Computed values

rock-salt ScS in Fm-3m, (0 0 1) surface plane, thickness t = 7.7 Å / LDA / electronic density of states near the Fermi level (within about 0.2 eV): 0.472 states/eV per atom
ScGaAlN3 in Imm2 / PET-OMAD-S (machine-learned potential) / mean atomic volume: 10 Å^3/atom
AlB2-type MoB2 / PBEsol / electronic density of states near the Fermi level (within about 0.4 eV): 0.482 states/eV per atom / direction-averaged ω_p: 8.283 eV / basal-plane Drude plasma energy ħω_p: 7.920 eV / unscreened plasma frequency along c: 8.965 eV / orientationally averaged ρλ figure of merit: 5.178 10⁻¹⁶ Ω m² / basal-plane resistivity scaling figure of merit (ρ_0λ): 5.555 10⁻¹⁶ Ω m²
Zn3CdGe2Si2O12 in P1 / r2SCAN / mean bond length at the Cd site for 4-fold coordination: 2.223 Å
HfWN2 in P-6m2, chlorine dopant on a nitrogen site (Cl_N), 1 of 18 replaced / r2SCAN / unit-cell parameter a: 2.955 Å / lattice parameter c: 5.928 Å / doped-site bond distance d_avg, averaged over the 6 nearest neighbours: 2.370 Å / relative change in mean atomic volume: 2.330 %
AlGa3As4 in Cm, (0 1 0) surface plane, thickness t = 7.9 Å / HSE06@PBE / VBM depth below vacuum: 5.6 eV
LuGaO3 in R3c / PBE / VRH shear modulus G: 63.58 GPa / Hill-averaged Young's modulus: 165.2 GPa / elastic constant C11: 279.6 GPa / elastic constant C12: 143.0 GPa / elastic constant C13: 74.72 GPa / elastic constant C33: 163.3 GPa
ScGe in Cmcm, (0 1 0) surface plane, thickness t = 15.2 Å / LDA / electronic density of states near the Fermi level (within about 0.2 eV): 0.569 states/eV per atom
FePtNi2 in Pmmm / vdW-DF-cx / electronic density of states near the Fermi level (within about 0.2 eV): 1.036 states/eV per atom / ⟨v_F⟩: 2.746 10⁵ m/s / spin polarization near E_F: -51.82 % / largest local magnetic moment (spin contribution): 2.808 μ_B
SrCaPb2Ti4O12 in I4/mmm / PBE / mean atomic volume: 12 Å^3/atom
AgAl in I4_1/amd / EAM (force field) / mean atomic volume: 17 Å^3/atom; vs experiment: AgAl (R-3m): volume 17.18 Å³/atom (diffraction)
Li2CaGeO4 in I-42m / rigid-ion Morse (force field) / mean atomic volume: 11 Å^3/atom; vs experiment: volume 10.89 Å³/atom (diffraction)
CdHgSe2 in P3m1 / PBEsol / unit-cell parameter a: 4.324 Å / lattice parameter c: 7.055 Å / ρ_calc: 6.847 g/cm3 / ⟨d_NN⟩: 2.642 Å / minimum distance between any two atoms: 2.635 Å
YAlO3 in R-3c, (11-20) surface plane, thickness t = 10.5 Å / HSE06@PBE / calculated electronic band gap: 5.8 eV
InGaAs2, (100) film, about 12 Å thick ({11-20} on the underlying hexagonal axes), with P for the outermost As / PBEsol / VBM depth below vacuum: 5.1 eV
GeSiO4 in C222_1 / r2SCAN (remark: doubtful: it includes the strain energy of another functional's geometry) / formation enthalpy: -2.4 eV atom⁻¹
delta-MoN in P6_3mc, tungsten dopant on a molybdenum site (W_Mo) (site 2 of 2), 12.5% W doping / PBEsol / electronic density of states near the Fermi level (within about 0.4 eV): 0.404 states/eV per atom
Ga2TeSe in P63mc, sheet, 3 layers / r2SCAN+D3(BJ) (remark: doubtful) / VBM depth below vacuum: 4.6 eV
MoPt, slab cut parallel to the (100) plane, approximately 11 Å in thickness, {0001}-oriented in the parent hexagonal frame, rhenium in place of the outermost molybdenum / PBE / ⟨d_NN⟩: 2.675 Å / out-of-plane distance between the outermost atoms: 8.937 Å / nearest-neighbour separation between a substitutional atom and the host film: 2.597 Å
Li12WMoN8 in P-4m2, neutral vacancy on the nitrogen sublattice (V_N) (next to 6 Li and 1 Mo), 44-atom host supercell, chemical potentials taken from the elemental phases / WC (remark: doubtful: it includes the strain energy of another functional's geometry) / formation energy: 4.2 eV
In in Im-3m, (111) surface, 18.7 Å film / PBEsol (remark: doubtful: it includes the strain energy of another functional's geometry) / surface energy per unit area: 0.4 J/m^2; vs experiment: In (I4/mmm): mean surface energy 0.674 J/m² (high temperature, near melting point)
SnGeO4 in Cmmm, (1 0 0) surface plane, thickness t = 6.5 Å / PBEsol / ⟨d_NN⟩: 1.894 Å / separation of the film's two opposite outermost atomic planes: 6.320 Å / minimum distance between any two atoms: 1.778 Å
GaAlO3 in R-3, (0001) surface plane, thickness t = 8.8 Å / PBE+D3(BJ) / CBM depth below vacuum: 3.1 eV
Mg3ZnS4 in P-43m / r2SCAN / calculated electronic band gap: 3.6 eV
SnSi3Ge4 in R3m, neutral Sn vacancy, 32-atom cell / PBEsol / mean outward displacement of first-shell atoms from the defect site: -0.475 Å / largest displacement magnitude among host-lattice atoms: 0.631 Å
zinc-blende SiGe / GFN1-xTB (tight binding) / Debye temperature (elastic): 383.4 K
Nb4CN2 in I-4m2, neutral vacancy on the niobium sublattice (V_Nb) (5-fold site), 35-atom host supercell, chemical potentials taken from the elemental phases / PBEsol / formation energy: 3.4 eV
GeP, silicon dopant on a germanium site (Si_Ge) (site 3 of 3) in a sheet, 1 of 18 replaced / PBEsol / CBM depth below vacuum: 4.0 eV
hexagonal GeO2, (0001) surface plane, thickness t = 7.7 Å / PBE / CBM depth below vacuum: 5.7 eV
WMoS2Se2 in P3m1, neutral sulfur-on-molybdenum antisite (S_Mo), 24-atom host supercell, chemical potentials taken from the elemental phases / PBE (remark: doubtful: it includes the strain energy of another functional's geometry) / formation energy: 6.0 eV
BaPbS2 in R-3m / PBEsol / VRH shear modulus G: 27.13 GPa / Hill-averaged Young's modulus: 69.49 GPa / elastic constant C11: 85.89 GPa / elastic constant C12: 28.76 GPa / elastic constant C13: 42.22 GPa
Re3N in P-6m2, (11-20) surface plane, thickness t = 7.0 Å / rev-vdW-DF2 / E_vac − E_F: 5.1 eV